First-principles data

DFT-PBE predicts that Na2BiSbO4 (P1) has an average volume per atom of 16.2 Å^3/atom.
SevenNet-0 (machine-learned potential) predicts that orthorhombic Na2AgCuO4 (Amm2) (biaxial ε_∥ = +0.5%, (100) plane) has an average volume per atom of 15.1 Å^3/atom.
DFT-PBE gives tetragonal CaPbS2 (P4/mmm) an average volume per atom of 25.4 Å^3/atom.
SevenNet-0 (machine-learned potential) gives orthorhombic Li2CdSnS4 (Pmn21) (biaxial ε_∥ = +3%, (010) plane) an average volume per atom of 24.3 Å^3/atom. When unstrained Li2CdSnS4 (Pmn21) is measured, the volume is 22.48 Å³/atom (296 K, diffraction).
MACE-MPA-0 (machine-learned potential) gives MnSb (P63/mmc) an average volume per atom of 20.2 Å^3/atom. When it is measured, the volume is 21.42 Å³/atom (diffraction).
PET-OMat-S (machine-learned potential) predicts that orthorhombic Nd2Zn3Tl3 (Pmmm) (biaxial ε_∥ = +1.6%, (010) plane) has an average volume per atom of 24.9 Å^3/atom.
DFT-PBEsol predicts that cubic Hg2Re2O7 (Fd-3m) has an average volume per atom of 12.7 Å^3/atom.
PET-OMat-S (machine-learned potential) gives trigonal WNbAl10 (P312) (uniaxial [0001] strain of -1%) an average volume per atom of 15.7 Å^3/atom.
DFT-PBEsol predicts that trigonal C7Sn (P3m1) has an average volume per atom of 7.8 Å^3/atom.
DFT-PBE predicts that rhombohedral In2GaAl2Sb5 (R3m) (uniaxial [1-100] strain of +0.5%) has an average volume per atom of 32.7 Å^3/atom.
DFT-PBEsol gives orthorhombic Pb2HfTiO6 (Pmm2) (biaxial ε_∥ = +1%, (001) plane) an average volume per atom of 13.5 Å^3/atom.
MACE-MPA-0 (machine-learned potential) predicts that ThMn12-type Be12Ti (biaxial ε_∥ = +0.75%, (100) plane) has an average volume per atom of 8.7 Å^3/atom.